DFT results

beta-tin Si (I41/amd) was studied in PBEsol, where its volume equals 15.0 Å³/atom. Experimentally, Si (Fd-3m) has a volume of 20.02 Å³/atom (300 K, diffraction).

CoRuAl2 (P4/mmm) (1 + 1 superlattice) was studied in r2SCAN, where its volume equals 12.3 Å³/atom.

cubic Au1 In1 Pd1 (F-43m) was studied in PBE, where its volume equals 21.6 Å³/atom.

Within PBEsol, rock salt ScSb ((110)-plane biaxial strain: +0.5%) is found to have a volume of 24.6 Å³/atom. Experimentally, unstrained ScSb (Fm-3m) has a volume of 24.87 Å³/atom (diffraction).

antifluorite Mg2Ge (Fm-3m) was studied in PBEsol, where its volume equals 21.5 Å³/atom.

rock salt NaBr ((111)-plane biaxial strain: +2%) was studied in r2SCAN, where its volume equals 26.7 Å³/atom. In experiments on unstrained NaBr (Fm-3m), the volume is 26.65 Å³/atom (305 K, diffraction).

Within MACE-MPA-0 (machine-learned potential), rock-salt SrS (Fm-3m) is found to have a volume of 27.8 Å³/atom. In experiments on it, the volume is 27.26 Å³/atom (diffraction).

Within MACE-MPA-0 (machine-learned potential), rhombohedral Br1 O3 Rb1 (R3m) (remark: doubtful: it relaxed to a cell whose proportions differ from the given one's by over 8%) is found to have a volume of 20.5 Å³/atom.

WC-type NbN (P-6m2) (+1% uniaxial strain along [11-20]) was studied in CHGNet 0.3.0 (machine-learned potential), where its volume equals 11.1 Å³/atom. When unstrained NbN (P-6m2) is measured, the volume is 10.44 Å³/atom (diffraction).

zircon-type LuPO4 (I41/amd) (at p = 3 GPa) was studied in PBEsol, where its volume equals 11.2 Å³/atom. When LuPO4 (I41/amd) at ambient pressure is measured, the volume is 11.44 Å³/atom (298 K, diffraction).

Within PW91, AlVC2 (R-3m) is found to have a volume of 9.4 Å³/atom.

trigonal Al3 Pt2 (P-3m1) (uniaxially strained by +1% along [0001]) was studied in MACE-MPA-0 (machine-learned potential), where its volume equals 16.2 Å³/atom.

body-centered cubic Rb (at p = 3 GPa) was studied in PBE, where its volume equals 55.5 Å³/atom. Measurements on Rb (Im-3m) at ambient pressure find a volume of 88.56 Å³/atom (90 K, diffraction).

cubic Ag1 Li2 Sn1 (F-43m) was studied in r2SCAN, where its volume equals 17.6 Å³/atom. As measured, Ag1 Li2 Sn1 (F-43m) has a volume of 17.58 Å³/atom (diffraction).

Within AM05, Al1 N1 is found to have a volume of 10.5 Å³/atom. As measured, Al1 N1 (P63mc) has a volume of 10.43 Å³/atom (diffraction).

trigonal Ba1 Mg2 Sb2 (P-3m1) ((0001)-plane biaxial strain: -0.8%) was studied in PET-OMAD-S+D3(BJ) (machine-learned potential), where its volume equals 29.8 Å³/atom. In the lab, unstrained Ba1 Mg2 Sb2 (P-3m1) shows a volume of 31.92 Å³/atom (diffraction).